Task: estimate the MACE-MPA-0 (machine-learned potential) result for zinc blende aluminium arsenide (F-43m, #216) (-0.5% biaxial strain in the (111) plane).
Answer: V/N 23 A^3/atom
Experiment gives unstrained AlAs (F-43m) a volume of 22.67 Å³/atom (diffraction).

Q: What does DFT (PBEsol) give for MoNiGe (P-6m2, #187) (remark: without LO-TO splitting)?
A: The highest-frequency Γ mode without LO–TO splitting is 286 1/cm.

Task: estimate the mBEEF result for Cs2Rb2OBr2 (I4/mmm, #139).
Answer: formation energy from the elements -1.7 eV/atom

Q: What does DFT (PBEsol) give for SrCaO2 (R-3m, #166)?
A: The frequency of the lowest Γ-point optical mode (negative values denote imaginary frequencies) is 137.9 1/cm, the mean phonon thermal conductivity κph at a temperature of 300 K is 7.717 W/mK, the κL perpendicular to c at room temperature is 7.775 W/mK, the lattice thermal conductivity in the c direction at room temperature is 7.602 W/mK, the mean κ_lat of the monoisotopic crystal at room temperature is 7.764 W/mK and the ⟨ε∞⟩ is 3.894.

Task: estimate the HSE06+BSE result for NaGaO2 (R3m).
Answer: refractive index n at 589 nm with electron-hole interaction 1.963

Q: What does DFT (PBEsol) give for SrZn2Ge2 (C2/m, #12)?
A: The DOS near EF (about ±0.2 eV) is 0.154 states/eV per atom and the product of resistivity and electron mean free path, averaged over directions is 60.40 10⁻¹⁶ Ω m².

Task: estimate the DFT (PBEsol) result for CdMg3ZnS2Te3 (Cm) (-1.6% biaxial strain in the (001) plane) (remark: doubtful).
Answer: ⟨ε∞⟩ 6.230 and long-wavelength index of refraction (isotropic average) 2.496

Q: What does DFT (r2SCAN) give for TiNbV2N4 (P3m1)?
A: The formation energy from the elements is -1.3 eV/atom.

Task: estimate the MS1 result for Cd4SnS5 (I4/mmm).
Answer: formation energy from the elements -0.5 eV/atom

Task: estimate the hybrid DFT (HSE06) result for InAlSe2 (P-1, #2).
Answer: calculated bandgap 1.4 eV

Task: estimate the DFT (LDA) result for Hf2VSi2Ge (Cmmm) (on the lattice of Ti2VSi2Ge).
Answer: DOS near EF (about ±0.2 eV) 0.530 states/eV per atom

Q: What does PET-MAD-S 1.6 (machine-learned potential) give for ScPdAg (Cmcm) (remark: without LO-TO splitting)?
A: The highest-frequency Γ mode without LO–TO splitting is 222 1/cm.

Task: estimate the DFT (r2SCAN) result for RbKBi2F8 (C2/m, #12).
Answer: formation energy from the elements -2.8 eV/atom

Task: estimate the LDA+U result for Cu2In2S3Te (C2, #5).
Answer: calculated bandgap 0.3 eV

Q: What does hybrid DFT (HSE06) give for Hf3Si5 (P-62m, #189)?
A: The formation energy from the elements is -0.4 eV/atom.

Task: estimate the DFT (PBEsol) result for tetragonal YOF (P4/nmm) (+1.5% shear strain between [110] and [001]) (remark: without LO-TO splitting).
Answer: highest-frequency Γ mode without LO–TO splitting 541 1/cm

Q: What does PET-OMat-S (machine-learned potential) give for CuAg3Ge2Se2Te4 (P1, #1)?
A: The formation energy from the elements is -0.1 eV/atom.

Q: What does hybrid DFT (HSE06) give for PdAgZn2 (Fm-3m, #225)?
A: The frequency of the lowest Γ-point optical mode (negative values denote imaginary frequencies) is 112.9 1/cm.

Q: What does r2SCAN+rVV10 give for LaCu4Zn2 (I4/mmm, #139)?
A: The V/N is 15 A^3/atom.

Task: estimate the DFT (r2SCAN) result for MgHfRuCu (F-43m, #216).
Answer: dimensionless electron–phonon coupling λel-ph 0.405 and electron mean free path (EMFP) at room temperature 6.095 nm

Q: What does DFT (PBEsol) give for Al3NP2 (P6_3mc, #186) (at 2.5 GPa)?
A: The V/N is 16 A^3/atom.

Task: estimate the vdW-DF2 result for In2GaP3 (P3m1, #156) (-0.75% biaxial strain in the (0001) plane).
Answer: ΔE vs. the undeformed cell 1.120 meV atom⁻¹ and direction-averaged in-plane stress σip (positive for tension) -0.881 GPa

Q: What does r2SCAN+D3(BJ) give for Cd2Al2O5 (Ima2, #46)?
A: The formation energy from the elements is -2.4 eV/atom.

Q: What does DFT (PBEsol) give for CdHg2ZnTe4 (P3m1)?
A: The elastic tensor component C44 is 12.82 GPa, the ν_VRH is 0.343, the vL (polycrystal) is 3.013 km/s, the transverse sound velocity vt of the polycrystalline aggregate is 1.472 km/s and the Debye temperature (elastic) is 153.9 K.